| Compound | Space group | Case | Theory | Remark | Result | measured |
|---|---|---|---|---|---|---|
| Hf2ZrTiO8 | I-4 | neutral antisite titanium on the hafnium sublattice (4-fold site), periodic cell with 24 atoms | DFT (PBE) | doubtful | calculated widest gap near the Fermi level 3.096 eV | - |
| GaAlNP | P3m1 | neutral vacancy on the nitrogen sublattice (next to 1 Al and 3 Ga), periodic cell with 36 atoms | DFT-LDA | doubtful | net spin moment of the cell 0.376 μB; largest spin moment on one atom 0.075 μB | - |
| Ge2SSe | P21/m | sheet, 3 layers | rev-vdW-DF2 | - | ionization energy 4.88 eV | Ge2SSe (alloy, Pnma): ionisation energy = 5.6 eV (XPS) |
| (100)-oriented AlGaN2 surface | P-4m2 | 4.7 Å slab | PBE+D3(BJ) | - | electron affinity 3.91 eV | - |